DFT results

## ordered Sc0.5In0.5N in P4/mmm, no. 123, +1% uniaxial deformation along [001]
DFT (PBEsol) results
softest optical mode frequency at q = 0 (negative if unstable): 150.7 cm^-1

## Ge2 Hf1 Ni1 in Pmc2_1, no. 26, +1.5% (001) biaxial strain, out-of-plane dimension fixed
DFT (PBE) results
N(E) within ~0.2 eV of EF: 0.572 states/eV per atom
strain-induced change in total energy: 5.791 meV/atom
mean in-plane normal stress in the tension-positive convention: 3.636 GPa

## B5 Ga1 N6 in P-62m, no. 189
GFN1-xTB (tight binding) results
remark: doubtful: it relaxed to a cell whose proportions differ from the given one's by over 8%; without LO-TO splitting
highest phonon wavenumber at q = 0 (without LO–TO splitting): 1298 cm^-1

## Al1 Ga1 O3 in R32, no. 155, -3.6% (10-10) biaxial strain
GW (G0W0@PBE) results
calculated smallest direct gap: 6.310 eV
observed: Al1 Ga1 O3 (alloy, R-3c): band gap = 6.45 eV (film, XPS energy-loss onset)